Simulation summary

compound, symmetry, theory, volume [Å³/atom], lab value
Cd3Zn12CoSe16, "I-43m, no. 217", r²SCAN, 23.7, -
Tl2ZnSnTe4, I-42m, HSE, 32.8, -
CaCu4Si3, "P4/mmm, no. 123", r²SCAN, 15.1, -
AgSbSe3, C2/m, r²SCAN+rVV10, 26.7, -
MnRuAs2, "P21/m, no. 11", r²SCAN, 16.1, -
LiSr8Cu15O16, "C2/m, no. 12", HSE, 14.7, -
Ba3V2O3S4, "P63, no. 173", r²SCAN, 22.4, "volume 22.12 Å³/atom (293 K, diffraction)"
AgCuCdSiS4, "Pc, no. 7", r²SCAN, 20.6, -
hexagonal GaTe, P63/mmc, HSE06+D3, 28.8, GaTe (C2/m): volume 29.94 Å³/atom (diffraction)
triclinic magnesium pyroborate, -, HSE, 9.5, "volume 9.52 Å³/atom (296 K, diffraction)"
CdGaSbSe, "R3m, no. 160", r²SCAN+rVV10, 28.4, -
TaS5, "P21/m, no. 11", r²SCAN, 22.4, -